First-principles data

With DFT-PBEsol, we obtain for Mg2C3 in C2/m (remark: without LO-TO splitting) a highest zone-center phonon frequency of 1737 cm⁻¹.
With DFT-HSE06, we obtain for tetragonal TaScCa2O6 in P4/mmm, tetragonal a lowest optical phonon at the zone centre (negative if imaginary) of -221.8 cm⁻¹.
Calculations on orthorhombic ordered Ba0.5Ca0.5Mo2O4 in Amm2, orthorhombic (+1.2% axial strain in the [001] direction) with MS-B86bl yield a calculated band gap of 0.00 eV.
With DFT-PBEsol, we obtain for α-NaFeO2-type HfSrN2 in R-3m, rhombohedral (+2% biaxial strain parallel to (0001), zero out-of-plane strain) a calculated band gap of 0.36 eV.
Calculations on trigonal Al6AsN5 in P31m, trigonal with DFT-PBEsol yield a birefringence (extraordinary less ordinary index) of 0.092.
With DFT-PBEsol, we obtain for tetragonal ZnAuTi in P4mm, tetragonal a volume of 15.5 Å³ per atom.
With MS2, we obtain for tetragonal RuMo2 in I4/mmm, tetragonal (in the Ta2Ru lattice) a calculated band gap of 0.00 eV.
Calculations on trigonal Ni4Cu3Ge2 in P-3m1, trigonal with DFT-PBEsol yield a density of states within about 0.2 eV of the Fermi level of 0.569 states/eV per atom.
With DFT-HSE06, we obtain for MgLaNi2As2 in P-3m1 a formation energy of -0.92 eV per atom.
With HSEsol, we obtain for tetragonal chromium phosphide in I4_1md, tetragonal a calculated band gap of 0.00 eV.
Calculations on Sn2Hg4Se5Te in P3m1 with PET-OMAD-S (machine-learned potential) yield a lowest optical phonon at the zone centre (negative if imaginary) of 16.85 cm⁻¹.
Calculations on rhombohedral ordered Cd0.5Zn0.5Te in R3m, rhombohedral with MACE-MPA-0 (machine-learned potential) yield a lowest optical phonon at the zone centre (negative if imaginary) of 23.67 cm⁻¹.
Calculations on TiP-type zirconium monophosphide with DFT-PBEsol yield a volume of 18.1 Å³ per atom. In experiments on ZrP (Fm-3m), the volume is 18.30 Å³/atom (diffraction).
With DFT-PBEsol, we obtain for MnRh2Al3 in P4/mmm a transverse speed of sound in a polycrystal of 3.721 km/s and an elastic Debye temperature of 526.0 K.
Calculations on Ba2SSe in R3m with DFT-HSE06 yield a calculated band gap of 3.03 eV.
Calculations on KPtO6I in P312 (-0.75% biaxial strain in the (11-20) plane) with MACE-MPA-0+D3(BJ) (machine-learned potential) yield a volume of 15.5 Å³ per atom.
With DFT-HSE06, we obtain for tetragonal Si2C3 in I-4m2, tetragonal (at p = 10 GPa) a calculated band gap of 2.04 eV.
With r²SCAN+rVV10, we obtain for rhombohedral AuSrH3 in R3m, rhombohedral a hole mass (harmonic mean over directions) of 0.817 m_e.
With DFT-r2SCAN, we obtain for cubic SnMg6O8 in Fm-3m, cubic a static dielectric constant of 9.7.
Calculations on rhombohedral ordered Mg0.4Zn0.6S0.2Se0.8 in R3m, rhombohedral ((10-10) in-plane biaxial strain of -0.8%) with DFT-r2SCAN yield a volume of 23.2 Å³ per atom.
With DFT-r2SCAN, we obtain for tetragonal TaBiS4 in I4_1/a, tetragonal (remark: without LO-TO splitting) a highest zone-center phonon frequency of 433 cm⁻¹.
Calculations on Hg2ZnSSe2 in Imm2 (on the lattice of Cd2ZnSSe2) with HISS+SOC yield a calculated smallest direct gap of 0.948 eV.
With rVV10, we obtain for WZrMo2S8 in P-6m2 a bulk modulus of 54 GPa.
Calculations on tetragonal GaCu3 in I4/mmm, tetragonal with MACE-MPA-0 (machine-learned potential) yield a lowest optical phonon at the zone centre (negative if imaginary) of 128.9 cm⁻¹.
Calculations on rhombohedral GdKTe2 in R-3m, rhombohedral (uniaxial ε_[0001] = +1.6%, ε_⊥ = 0) with TASK yield a net magnetic moment of 1.75 μB per atom.
With DFT-r2SCAN, we obtain for BaCaGe4Se10 in P1 a density of 4.649 g/cm³, a mean distance to the nearest neighbour of 2.461 Å, a lattice constant a of 7.453 Å, a lattice constant b of 7.473 Å, a lattice constant c of 8.969 Å and a mean distance from the Se site to its first shell of neighbours of 2.519 Å.
Calculations on Li4Mg3ZnAs4 in P-43m with MN12-L yield a hole mass (harmonic mean over directions) of 0.331 m_e.
With DFT-r2SCAN, we obtain for tetragonal Au3AgTa4Zr4 in I4mm, tetragonal a density of states within about 0.4 eV of the Fermi level of 0.786 states/eV per atom.
Calculations on tetragonal AlHg2CuSe4 in I-4, tetragonal with SevenNet-l3i5 (machine-learned potential) yield a shear modulus (Hill average) of 16.76 GPa, a Young's modulus (Hill average) of 45.23 GPa, an elastic constant C11 of 64.60 GPa, an elastic constant C12 of 43.15 GPa, an elastic constant C13 of 43.27 GPa and an elastic constant C33 of 62.07 GPa.
With PET-OMat-S (machine-learned potential), we obtain for orthorhombic NiCo4 in Immm, orthorhombic a shear modulus (Hill average) of 95.96 GPa, a Young's modulus (Hill average) of 242.2 GPa, a Poisson's ratio (Hill average) of 0.262, a longitudinal speed of sound in a polycrystal of 5.743 km/s, a transverse speed of sound in a polycrystal of 3.260 km/s and an elastic Debye temperature of 487.8 K.
With WC, we obtain for MgZr2Zn in P4mm a density of states within about 0.2 eV of the Fermi level of 0.728 states/eV per atom and a mean Fermi velocity of 3.458 10⁵ m/s.
With SevenNet-l3i5 (machine-learned potential), we obtain for tetragonal CuBa2O2F2 in I4/mmm, tetragonal a volume of 16.6 Å³ per atom.